DFT results

We ran hybrid DFT (HSE06) on Sr₂TiSnO₆ (space group No. 12) and found that its calculated smallest direct gap is 4.767 eV.
We ran TPSS on bismuth tetroxide (space group No. 15) and found that its calculated smallest direct gap is 1.519 eV. Experiment gives it a band gap of 2.0 eV (powder).
We ran DFT (r2SCAN) on BiAlO₃ (space group No. 99) and found that its calculated smallest direct gap is 2.959 eV.
When Al₂BAs₃ (space group No. 119) (+1.5% biaxial strain in (001), no Poisson relaxation) is calculated with hybrid DFT (HSE06), the calculated smallest direct gap is 1.567 eV.
We ran HSEsol on InGaAl₂P₄ (space group No. 38) (+1% equibiaxial strain in (001)) and found that its calculated smallest direct gap is 2.088 eV.
When Zr₂TiGeO₈ (space group No. 21) is calculated with TPSS, the calculated smallest direct gap is 3.113 eV.
When bronze-phase titania is calculated with r2SCAN+D3(BJ), the calculated smallest direct gap is 3.400 eV. Experimentally, TiO2 (anatase, I41/amd) has a smallest direct gap of 3.98 eV (experiment quoted from earlier work).
We ran DFT-LDA on magnesite (magnesium carbonate) and found that its calculated smallest direct gap is 5.627 eV.
When LiZrRuSb (space group No. 216) is calculated with MN12-SX, the calculated smallest direct gap is 2.467 eV.
We ran hybrid DFT (HSE06) on In₃GaAl₂As₆ (space group No. 25) and found that its calculated smallest direct gap is 1.242 eV.
We ran ωB97X on K₂MgI₄ (space group No. 139) and found that its calculated smallest direct gap is 8.325 eV.
When ZnPb3S3Se (space group R3m) is calculated with WC (remark: doubtful: the gap is so narrow that the bands may be crossed or inverted), the calculated smallest direct gap is 0.369 eV.